DFT results

compound, space group, case, method, result, measured
FrZnAs, P-6m2, -, DFT (r2SCAN), average volume per atom 32 Å³/atom, -
Bi2Se2ICl, P3m1, 1 + 1 superlattice, optPBE-vdW, average volume per atom 34 Å³/atom, -
AcHFI, R3m, -, rVV10, average volume per atom 24 Å³/atom, -
PbSnTeSe, Pc, 2/2 superlattice, PET-MAD-S 1.6 (machine-learned potential), average volume per atom 33 Å³/atom, -
Ru3As2, P-3m1, -, LAK, electronic DOS in a window of about ±0.4 eV centered on the Fermi energy 0.624 states/eV per atom, -
Ta8MnFeP2, P422, 1 + 1 superlattice, DFT (PBEsol), formation energy from the elements -0.4 eV atom⁻¹, -
BaSrHgSn, P4/mmm, 1 + 1 superlattice, DFT (PBEsol), formation energy from the elements -0.6 eV atom⁻¹, -
rocksalt hafnium nitride, -, -, DFT (r2SCAN), average volume per atom 12 Å³/atom, volume 11.53 Å³/atom (diffraction)